Compound	Symmetry	Theory	Result	measured
Cs2U2S5	Cmce	r2SCAN+rVV10	band centre from the valence band top (filled shells, S 3p) -2.60 eV	-
α-TeO2	P41212	GW (G0W0 from r2SCAN)	calculated least direct gap 4.63 eV; quasiparticle weight at valence top 0.77; quasiparticle weight at conduction bottom 0.81; calculated band gap with spin-orbit coupling 4.47 eV; calculated least direct gap with spin-orbit coupling 4.54 eV	smallest direct gap = 3.79 eV (alpha-TeO2 (paratellurite), powder, diffuse reflectance spectroscopy), band gap = 3.58 eV (powder, 295 K, diffuse reflectance)
C₈H₁₈Cd₂Cl₄N₂O₆	P2₁/c	r2SCAN+rVV10	energy above hull 119 meV/atom; cohesive energy 4.14 eV/atom; density 2.42 g/cm³	-
Y₃RhGa₃Sn₂	P6̄2m	r2SCAN meta-GGA	interband ε2 (3 eV) 19; interband ε2 (5 eV) 7.2	-
Y₂ScInS₆	R3	r2SCAN meta-GGA	mean Bader charge (Y) 2.07 e; mean Bader charge (Sc) 1.90 e; mean Bader charge (In) 1.47 e; mean Bader charge (S) -1.25 e	-
NaUI₄	C2/m	r2SCAN+rVV10 shifted to the HSE06 gap	refractive index at 589 nm (at 18° from a) 2.03; refractive index at 589 nm (along b) 2.16; refractive index at 589 nm (at 28° from c) 2.09	-
YZnSi	I4₁md	r2SCAN meta-GGA	interband ε2 (0.5 eV) 20; interband ε2 (0.75 eV) 10; interband ε2 (1 eV) 20; interband ε2 (1.25 eV) 18; interband ε2 (1.5 eV) 13; interband ε2 (2 eV) 13	-
AgCoCl4	P2/c	r2SCAN+U+rVV10	mean Bader basin volume (Ag) 16.5 Å³; mean Bader basin volume (Co) 10.6 Å³; mean Bader basin volume (Cl) 26.5 Å³	-
C₆H₁₂N₂O₄	P2₁	r2SCAN+rVV10 shifted to the HSE06 gap	onset of direct absorption at 1 per μm 6.22 eV; calculated onset above band gap 0.00 eV; onset of direct absorption at 10 per μm 6.28 eV; direct absorption at 589 nm 0.00 per μm; efficiency of an ideal solar cell 0.5 μm thick by direct absorption 0.0 %	-
Ag3GaAl6	P-3m1	r2SCAN meta-GGA	interband ε2 (0.5 eV) 145; interband ε2 (0.75 eV) 114; interband ε2 (1 eV) 87; interband ε2 (1.25 eV) 59; interband ε2 (1.5 eV) 39; interband ε2 (2 eV) 26	-
NbPd5Zn	P4/mmm	r2SCAN meta-GGA	volume 15.6 Å³/atom	-
Ag₅TeO₅	C2/m	r2SCAN meta-GGA	daylight through a 10 nm film 72 %; width of hyperbolic range 0.69 eV; mean interband ε2 from 800 to 2500 nm 2.7	-
TlCoInCl₆	C2	HSE06 hybrid DFT	sizes of the largest moments within atomic spheres (Co) 2.69 μB	-
Sr₂YPd₃Sb₄	P4̄m2	r2SCAN+rVV10	states at the Fermi level 0.50 per eV per atom	-
lithium yttrium molybdate	P1̄	r2SCAN shifted to the HSE06 gap	refractive index at 589 nm (at 28° from b) 2.10; refractive index at 589 nm (at 37° from a) 2.12; refractive index at 589 nm (at 45° from c) 2.12	-
Cs2Te2	Pbam	r2SCAN+rVV10	bulk modulus 16 GPa	-
Sr₃Ti₂TaO₉	P3̄m1	r2SCAN+U	elastic constant (C11) 318 GPa; elastic constant (C12) 109 GPa; elastic constant (C13) 116 GPa; elastic constant (C33) 316 GPa; elastic constant (C44) 113 GPa; elastic constant (C14) -10.1 GPa	-
Na₄PuO₅	I4/m	HSE06 hybrid DFT	calculated band gap 2.85 eV	-
Co₂Ni₃Cu	P3̄m1	r2SCAN meta-GGA	mean Bader basin volume (Co) 10.6 Å³; mean Bader basin volume (Ni) 10.9 Å³; mean Bader basin volume (Cu) 10.7 Å³	-
Mg₂AlSi	P2₁/m	r2SCAN meta-GGA	calculated band gap 0.00 eV	-
Nb₂Rh₃Pt	Cmmm	r2SCAN meta-GGA	calculated band gap 0.00 eV	-
Ca2MgGa3Al4	P-4m2	r2SCAN meta-GGA	reflectance (450 nm) 62 %; reflectance (550 nm) 59 %; reflectance (633 nm) 59 %; reflectance (650 nm) 58 %	-
Tm₃Sb	P4₂/n	r2SCAN+rVV10	volume 27.7 Å³/atom	volume = 27.97 Å³/atom (273 K, diffraction)
CaCo	R-3m	r2SCAN+rVV10	reflectance (450 nm) 46 %; reflectance (550 nm) 46 %; reflectance (633 nm) 45 %; reflectance (650 nm) 45 %	-
Sc₅In₂Si	I4/mcm	r2SCAN meta-GGA	field gradient Vzz (In) 7.68 ×10²¹ V/m²; field gradient's asymmetry (In) 0.35; quadrupole coupling size (In) 143 MHz; highest NQR line (In) 23.6 MHz; field gradient Vzz (Si) 4.27 ×10²¹ V/m²; field gradient's asymmetry (Si) 0.00	-
Fe₂Ge₃O₈	C2/m	r2SCAN+U	bulk over shear modulus 2.63; longitudinal sound speed 6.73 km/s; transverse sound speed 3.38 km/s; mean sound speed 3.79 km/s; Debye temperature 514 K; minimum lattice thermal conductivity 1.6 W/(m K)	-
Ti2V2Al	I4/mmm	r2SCAN meta-GGA	formation energy -0.19 eV/atom	-
C₁₄H₁₉NO₂	P2₁	r2SCAN+rVV10	formation energy -0.19 eV/atom	-
Sr₄Ca	R3̄m	r2SCAN meta-GGA	nearest neighbours (Sr–Ca) 4.14 Å; nearest neighbours (Sr–Sr) 4.24 Å	-
RbGdTe₄	P4/nbm	r2SCAN+rVV10 shifted to the HSE06 gap	refractive index at long wavelengths 3.04; electronic permittivity 9.23; refractive index at 589 nm 3.92; birefringence at long wavelengths 0.901; birefringence at 589 nm 1.935; onset of direct absorption at 1 per μm 1.73 eV	-
MgCoZn₁₂	C2/m	r2SCAN meta-GGA	elastic constant (C11) 147 GPa; elastic constant (C12) 75.2 GPa; elastic constant (C13) 65.4 GPa; elastic constant (C22) 152 GPa; elastic constant (C23) 80.2 GPa; elastic constant (C33) 124 GPa	-
Co8RuSe8	Fm-3m	HSE06 hybrid DFT	calculated band gap 0.00 eV	-